Simulation summary

GGA-PBE run on As1 Ga6 P5 (Pmm2, No. 25), +1.6% (100) biaxial strain finished: energy relative to the unstrained cell = 5.121 meV/atom, mean in-plane stress, positive in tension = 2.514 GPa
HSE06@PBE run on anhydrite (calcium sulfate) (Cmcm, No. 63), under uniaxial strain of +1.6% in the [100] direction, other dimensions fixed finished: computed band gap = 8.06 eV
MACE-MPA-0 (machine-learned potential) run on Hf3 O8 Sn1 (Pmm2, No. 25) finished: volume = 11.4 Å³/atom
r2SCAN+D3(BJ) run on Al2 S1 Se1, sheet finished: electron affinity = 3.87 eV
MEAM (force field) run on rock-salt TiN (Fm-3m), +1.5% biaxial strain in the (110) plane finished: lowest optical phonon at the zone centre (negative if imaginary) = 499.3 cm⁻¹
LAK run on In1 P1 Pt2 Y1 (P4/nmm, No. 129), external pressure of 10 GPa finished: density of states within about 0.2 eV of the Fermi level = 0.487 states/eV per atom
HSE run on Mg1 Mn1 S1 Se1, sheet, fixed MnFeSSe cell finished: largest spin moment on one atom = 4.282 μB
GGA-PBEsol run on ZrTiO4 (zirconium titanate) (Cm, No. 8), -2.4% (010) biaxial strain finished: computed smallest direct gap = 3.032 eV; vs experimental value: unstrained ZrTiO4 (alloy, Pbcn): band gap = 3.65 eV (diffuse reflectance at room temperature)
GGA-PBE run on Cd1 Te2 Zn1 (P-4m2, No. 115) (remark: doubtful) finished: mean electronic relative permittivity = 9.613, long-wavelength refractive index (mean over directions) = 3.100
MACE-MPA-0 (machine-learned potential) run on Ir1 O8 Ru3 (C2/m, No. 12), +1.5% (001) biaxial strain finished: energy relative to the unstrained cell = 3.888 meV/atom, mean in-plane stress, positive in tension = 3.849 GPa
revPBE run on In1 N4 Sc3 (Cmmm, No. 65), under uniaxial strain of +2% in the [001] direction, other dimensions fixed finished: mean electron effective mass = 0.33 m_e
r2SCAN+D3(BJ) run on Ga8 S3 Se3 Te2 (Cm, No. 8) finished: mean distance from the Ga site to its 4 nearest neighbours = 2.455 Å
GGA-PBEsol run on hexagonal zinc sulfide, +0.75% (10-10) biaxial strain finished: lattice constant c = 6.258 Å, density = 4.166 g/cm³, mean distance to the nearest neighbour = 2.323 Å, shortest distance from S to its first shell of neighbours = 2.323 Å, longest distance from S to its first shell of neighbours = 2.334 Å, strain normal to the (10-10) plane = -0.617 %; vs experimental value: unstrained ZnS (wurtzite 2H, P63mc): density = 4.09 g/cm³ (X-ray density); unstrained ZnS (wurtzite, P63mc): a = 3.814, c = 6.258 Å (metastable phase, stable above 1020 C)
PBE+U run on HfSn2GeO8 (Pm) finished: mean electron effective mass = 0.32 m_e
r²SCAN run on F1 Mn1 Sb1 Sr1 (P4/nmm, No. 129), +0.75% (001) biaxial strain finished: largest spin moment on one atom = 4.109 μB, energy relative to the unstrained cell = 0.535 meV/atom, mean in-plane stress, positive in tension = 0.582 GPa
DFT-LDA run on O6 Pb1 Sn1 Ti2 (P4/mmm, No. 123) finished: computed band gap = 1.10 eV
DFT-LDA run on MgCd2HgTe4 (Pm), +1.12% shear strain between [010] and [100] finished: mean distance to the nearest neighbour = 2.772 Å, shortest distance from Mg to its first shell of neighbours = 2.757 Å, longest distance from Mg to its first shell of neighbours = 2.768 Å
GGA-PBEsol run on NaH (Fm-3m) finished: volume = 13.7 Å³/atom; vs experimental value: volume = 14.53 Å³/atom (diffraction)
GFN1-xTB (tight binding) run on Pt2 Se6 Ti1 (P-3m1, No. 164) finished: density of states within about 0.2 eV of the Fermi level = 0.793 states/eV per atom
GGA-PBEsol run on Mn1 Nb1 P1 (Pnma, No. 62), uniaxially strained by -3% along [010] finished: net magnetic moment = 0.38 μB/atom
GFN1-xTB (tight binding) run on Mo2 Re1 S8 W1 (Imm2, No. 44) (remark: doubtful: it relaxed to a cell whose proportions differ from the given one's by over 8%) finished: volume = 17.5 Å³/atom
SevenNet-0+D3(BJ) (machine-learned potential) run on NaLaTi2O6 (sodium lanthanum titanate) (Amm2, No. 38), under biaxial strain of +2.4% in the (010) plane, other dimensions fixed finished: energy relative to the unstrained cell = 14.58 meV/atom, mean in-plane stress, positive in tension = 7.577 GPa
PBE+D3 run on In2GaP3 (Imm2), +1.5% uniaxial strain along [100], other dimensions held finished: hole mass (harmonic mean over directions) = 0.137 m_e, energy relative to the unstrained cell = 1.977 meV/atom, uniaxial stress, positive in tension = 1.730 GPa
GGA-PBEsol run on HfSe2 (hafnium diselenide), sheet finished: electron affinity = 5.56 eV